Calculated properties

r2SCAN+rVV10 run on Tb(SeO3)Br (Pnma, No. 62) (remark: 4f levels left out) finished: theoretical energy gap = 4.59 eV
r2SCAN+rVV10 run on mariinskite (BeCr2O4), (100)-oriented surface (remark: about 1.5 eV more on a face of like energy) finished: electron affinity (semilocal DFT) = 1.98 eV, ionization potential (semilocal DFT) = 4.58 eV
r2SCAN+rVV10 run on AgIn16Ge16Te47 (P1, No. 1) finished: K_0 = 25 GPa
r2SCAN run on Fe2CoAl (P4/nmm, No. 129), (112)-oriented surface, slab: large finished: O adsorption energy (r2SCAN) = -1.041 eV
r2SCAN run on Ga2SiTe (I-42d, No. 122), F at an interstitial site (F_i) finished: partial atomic volume of a single added F atom = 5.9 Å3, change in total cell magnetisation on addition of one fluorine atom = 0.00 μB
HSE06 run on ordered PbTe0.5Se0.5 (R-3m, No. 166) finished: theoretical energy gap = 0.94 eV [experiment: PbTe0.5Se0.5 (alloy, Fm-3m): band gap = 0.3 eV (300 K, optical gap)]
an optimally tuned hybrid with spin-orbit coupling run on Ag2MgGeO4 (I-4, No. 82) finished: theoretical energy gap = 3.48 eV
RPBE run on In3Sn (C2/m) (remark: relaxed again to a volume 11% larger than its try's) finished: ΔE_ads(CO) at the RPBE level = 0.00 eV, ΔE_ads(COOH) at the RPBE level = 0.32 eV, RPBE adsorption energy difference (CO minus COOH) = -0.32 eV
r2SCAN+U run on BiGa7Ti8F48 (P-1) finished: K_0 = 29 GPa
r2SCAN+rVV10 run on Ca2ZnAsN (P4/mmm, No. 123), (100)-oriented surface finished: surface energy σ = 1.00 J/m²
r2SCAN run on Bi (P6/mmm, No. 191), (0001)-oriented surface finished: surface energy σ = 0.28 J/m² [experiment: Bi (phase not stated): mean surface energy = 0.521 J/m² (512 K, in vacuum or argon)]
r2SCAN+rVV10 run on Ba3SiO (Pnma, No. 62) finished: heat of formation = -1.45 eV/atom
r2SCAN run on Ba5SrO6 (C2/m, No. 12) finished: shear modulus μ = 39 GPa, Young's modulus (Y) = 101 GPa
r2SCAN run on GeF2 (P212121, No. 19), no spin finished: volume = 16.3 Å^3/atom [experiment: GeF2 (P212121): volume = 16.73 Å³/atom (diffraction)]
r2SCAN run on Mg4Mo2O9 (P-3c1, No. 165) finished: K_0 = 165 GPa
r2SCAN run on Ba2CuS3 (Pnma), (012) surface finished: surface energy σ = 0.45 J/m²